bismuth tungstate [Aea2], under 2 GPa by r2SCAN (remark: without LO-TO splitting) => highest Γ-point phonon frequency 1005 cm⁻¹ [measured: Bi2WO6 (orthorhombic Aurivillius, Pca21) at ambient pressure: highest zone-centre phonon 816 cm⁻¹ (powder, 300 K, Raman)]
K1 Li1 Te1 [Pnma] by PBEsol (remark: without LO-TO splitting) => highest Γ-point phonon frequency 299 cm⁻¹
Al4GeHfO10 [Amm2] by PBEsol (remark: without LO-TO splitting) => highest Γ-point phonon frequency 867 cm⁻¹
ordered AlP0.6Sb0.4 [I-4m2] by BEEF-vdW (remark: without LO-TO splitting) => highest Γ-point phonon frequency 418 cm⁻¹
Mg4SSe3 [Pm-3m] by r2SCAN (remark: without LO-TO splitting) => highest Γ-point phonon frequency 238 cm⁻¹
Ge1 Si1 Ta2 Ti2 [P4mm] by PET-OMat-S (machine-learned potential) (remark: without LO-TO splitting) => highest Γ-point phonon frequency 396 cm⁻¹
Ir1 Ti1 [Cmmm], (001) plane strained biaxially by +1.5%, remaining dimensions unchanged by PBEsol (remark: without LO-TO splitting) => highest Γ-point phonon frequency 286 cm⁻¹
Ba1 F6 Fr2 Sr1 [Fm-3m], biaxially strained by +2% in the (111) plane by PET-MAD-S 1.6 (machine-learned potential) (remark: without LO-TO splitting) => highest Γ-point phonon frequency 405 cm⁻¹
CdZn3Ge2O8 [R-3m] by r2SCAN (remark: without LO-TO splitting) => highest Γ-point phonon frequency 749 cm⁻¹
In1 N4 Sc1 Y2 [Cmmm] by r2SCAN (remark: without LO-TO splitting) => highest Γ-point phonon frequency 630 cm⁻¹
α-PbO2 [Pbcn], -0.5% uniaxial strain along [100] by PBEsol (remark: without LO-TO splitting) => highest Γ-point phonon frequency 599 cm⁻¹ [measured: unstrained PbO2 (P42/mnm): highest zone-centre phonon 653 cm⁻¹ (Raman)]
Cl3 Cs1 [R-3m] by LDA (remark: without LO-TO splitting) => highest Γ-point phonon frequency 277 cm⁻¹